First-principles data

Ba3O9Sn2Zr (space group P4/mmm) by r²SCAN => unit cell dimension a 4.168 Å, unit cell dimension c 12.44 Å
CN2Zr3 (space group I4/mmm) by r²SCAN => unit cell dimension a 3.267 Å, unit cell dimension c 13.95 Å
Pt2Si (space group P-62m) by r²SCAN => unit cell dimension a 6.479 Å, unit cell dimension c 3.614 Å, crystal density 15.86 g/cm3, average nearest-neighbor distance 2.412 Å, average distance d_avg from Si to the 3 nearest atoms 2.401 Å [experiment: a = 6.525, c = 3.603 Å (C22), density 16.271 g/cm³ (β, Fe2P type, X-ray density)]
CdZnTe2 (space group Cm) by r²SCAN => unit cell dimension a 14.82 Å, lattice constant b 4.462 Å, unit cell dimension c 7.791 Å, crystal density 5.663 g/cm3, average nearest-neighbor distance 2.696 Å, conventional unit cell angle β 99.76 deg
Al3BN4 (space group P-43m), Co_{B}, 1 in 4 by LDA => unit cell dimension a 4.215 Å, ⟨d_NN⟩ (dopant site, 4-fold coordination) 1.921 Å, change in average atomic volume 3.400 %
SiGe5N8 (space group Pm) by GGA-PBE => unit cell dimension a 8.021 Å, lattice constant b 3.075 Å, unit cell dimension c 8.036 Å
La2YLuO6 (space group P3m1) by GGA-PBEsol => unit cell dimension a 3.764 Å, unit cell dimension c 11.78 Å, crystal density 7.325 g/cm3, average nearest-neighbor distance 2.289 Å, shortest interatomic distance 2.148 Å
titanium monosulphide (TiS) (space group P-6m2) by GGA-PBEsol => unit cell dimension a 3.223 Å, unit cell dimension c 3.188 Å, crystal density 4.628 g/cm3, average nearest-neighbor distance 2.450 Å, shortest interatomic distance 2.450 Å [experiment: a = 3.287, c = 3.21 Å (powder); TiS (P63/mmc): density 4.57 g/cm³ (x-ray)]
In2GeSiO7 (space group Cm) by GGA-PBEsol => unit cell dimension a 6.599 Å, lattice constant b 8.769 Å, unit cell dimension c 4.848 Å
Pb3SSeTe (space group P3m1) by GGA-PBEsol => unit cell dimension a 4.346 Å, unit cell dimension c 10.64 Å, crystal density 8.204 g/cm3, average nearest-neighbor distance 3.037 Å, shortest interatomic distance 2.978 Å
CrGe2Si2W (space group Amm2), Ni_{Si} (next to 3 Cr, 5 Ge and 2 W), 1 in 12 by GGA-PBE => unit cell dimension a 4.555 Å, lattice constant b 4.561 Å, unit cell dimension c 8.007 Å, ⟨d_NN⟩ (dopant site, 10-fold coordination) 2.614 Å, change in average atomic volume 0.005 %
K2NbO6Ta (space group Pm) by GGA-PBEsol => unit cell dimension a 3.978 Å, lattice constant b 7.958 Å, unit cell dimension c 4.018 Å
La2SSe2 (space group P-6m2) by GGA-PBE => unit cell dimension a 4.638 Å, unit cell dimension c 9.444 Å
HfO9Sr3Ti2 (space group Cmmm), Bi_{Ti}, 1 in 4 by GGA-PBEsol => unit cell dimension a 5.651 Å, lattice constant b 17.24 Å, unit cell dimension c 4.045 Å, ⟨d_NN⟩ (dopant site, 6-fold coordination) 2.172 Å, change in average atomic volume 5.279 %
SrInAs (space group P3m1), Na substituting for Sr, 16.7% Na by GGA-PBEsol => unit cell dimension a 4.261 Å, unit cell dimension c 5.452 Å, ⟨d_NN⟩ (dopant site, 3-fold coordination) 3.041 Å, change in average atomic volume -1.735 %
wolframite-type magnesium wolframate by GGA-PBEsol => unit cell dimension a 4.689 Å, lattice constant b 5.682 Å, unit cell dimension c 4.933 Å, crystal density 6.877 g/cm3, average nearest-neighbor distance 1.882 Å, conventional unit cell angle β 90.58 deg [experiment: a = 4.686, b = 5.674, c = 4.927 Å (powder XRD, on the paper's own axes), density 6.89 g/cm³]
Cd2Hg3MgTe6 (space group P3m1), Au_{Hg} (site 2 of 3), 16.7% Au by r²SCAN => unit cell dimension a 4.621 Å, unit cell dimension c 22.45 Å, ⟨d_NN⟩ (dopant site, 4-fold coordination) 2.751 Å, change in average atomic volume -1.584 %
Ag2Cu, (0001) film, about 13 Å thick ({111} on the underlying cubic axes) by GGA-PBEsol => unit cell dimension a 2.798 Å, average nearest-neighbor distance 2.657 Å, separation of the outermost nuclei along the surface normal 10.83 Å
tetra-auricupride (AuCu), Ag_{Cu}, 25% Ag by GGA-PBEsol (remark: doubtful) => unit cell dimension a 2.801 Å
AuCsSe (space group Cmcm) by GGA-PBEsol => unit cell dimension a 7.139 Å, lattice constant b 8.613 Å, unit cell dimension c 6.900 Å [experiment: a = 7.165, b = 8.625, c = 6.862 Å (diffraction, on the paper's own axes)]
Al2GaN4Sc (space group Pm) by GGA-PBEsol => unit cell dimension a 5.142 Å, lattice constant b 3.220 Å, unit cell dimension c 5.600 Å
Al3CoIrPt (space group P4mm) by GGA-PBEsol => unit cell dimension a 2.867 Å, unit cell dimension c 9.518 Å, crystal density 11.19 g/cm3, average nearest-neighbor distance 2.539 Å, shortest interatomic distance 2.462 Å
Bi3SbTe6 (space group Cm), Br_{Te} (site 1 of 6), 1 in 18 by PBE+D3(BJ) => unit cell dimension a 7.622 Å, lattice constant b 4.412 Å, unit cell dimension c 19.85 Å, ⟨d_NN⟩ (dopant site, 3-fold coordination) 3.098 Å, change in average atomic volume -0.115 %
CoMnS2 (space group P-3m1) by GGA-PBEsol => unit cell dimension a 3.269 Å, unit cell dimension c 5.345 Å, crystal density 5.974 g/cm3, average nearest-neighbor distance 2.294 Å, average distance d_avg from S to the 6 nearest atoms 2.313 Å
Ti3NbCo8 (space group P-4m2) by GGA-PBEsol => unit cell dimension a 4.644 Å, unit cell dimension c 6.568 Å
CGe2Sn3 (space group P3m1) by GGA-PBEsol => unit cell dimension a 4.062 Å, unit cell dimension c 10.14 Å
BaBi2Mg2 (space group P-3m1), Cs_{Ba}, 1 in 6 by GGA-PBE => unit cell dimension a 4.915 Å, unit cell dimension c 8.433 Å, ⟨d_NN⟩ (dopant site, 6-fold coordination) 3.707 Å, change in average atomic volume 1.499 %
MoSTe3W (space group P3m1), Sc_{Mo}, 1 in 4 by rVV10 => unit cell dimension a 3.497 Å, unit cell dimension c 13.95 Å, ⟨d_NN⟩ (dopant site, 6-fold coordination) 2.853 Å, change in average atomic volume 1.238 %
Fe2CoNiB2 (space group Fmm2) by LDA => unit cell dimension a 4.094 Å, lattice constant b 6.839 Å, unit cell dimension c 7.053 Å, crystal density 8.441 g/cm3, average nearest-neighbor distance 2.082 Å, shortest interatomic distance 2.047 Å
GePt4Si3 (space group Pmn21) by GGA-PBEsol => unit cell dimension a 7.265 Å, lattice constant b 5.955 Å, unit cell dimension c 5.630 Å
Hf3Ti2N5 (space group R-3m), Zr substituting for Hf (site 1 of 2), 8.33% Zr by GGA-PBE => unit cell dimension a 3.154 Å, unit cell dimension c 38.20 Å, ⟨d_NN⟩ (dopant site, 6-fold coordination) 2.276 Å, change in average atomic volume 0.170 %
MgAl3 (space group Cmmm) by GGA-PBEsol => unit cell dimension a 5.825 Å, lattice constant b 8.181 Å, unit cell dimension c 2.938 Å